Simulation summary

| crystal | symmetry | case | functional | remark | result | observed |
|---|---|---|---|---|---|---|
| HfNbTi2O8 | Cmm2 | +2% uniaxial strain along [100] | DFT (PBEsol) | - | electronic DOS in a window of about ±0.4 eV centered on the Fermi energy 0.350 states/eV per atom; spin polarization P close to the Fermi level 32.81 %; maximum site-projected spin moment 0.246 μB; ΔE vs. the undeformed cell 5.277 meV atom⁻¹; uniaxial stress (tension positive) 7.736 GPa | - |
| ZnSiN2 | R3m | +0.8% biaxial strain in the (0001) plane | PBE0@PBE | - | calculated band gap 2.64 eV | - |
| tetragonal Ti3NbN4 | P4/mmm, #123 | uniaxial strain ε = -1.2% along [110] | GFN1-xTB (tight binding) | - | mean atomic volume 8.5 Å3/atom | - |
| hexagonal nickel monoboride | P63/mmc, #194 | - | DFT (PBEsol) | - | mean atomic volume 8.3 Å3/atom | NiB (Cmcm): volume = 8.02 Å³/atom (diffraction) |
| orthorhombic TaW3Mo2 | Amm2, #38 | [100]–[001] shear strain: +4.5% | r2SCAN meta-GGA | - | electronic DOS in a window of about ±0.2 eV centered on the Fermi energy 0.406 states/eV per atom; ΔE vs. the undeformed cell 12.91 meV atom⁻¹; τ_shear 5.621 GPa | - |
| Al5NP4 | Imm2 | - | PBE+D3 | without LO-TO splitting | highest phonon wavenumber at q = 0 (without LO–TO splitting) 637 cm-1 | - |
| HfSi2O6 | C222 | - | PBE0@PBE | - | calculated direct band gap 7.638 eV | - |
| Gd2OSe2 | Pnma | - | DFT (PBEsol) | - | mean atomic volume 21.9 Å3/atom | volume = 22.22 Å³/atom (153 K, diffraction) |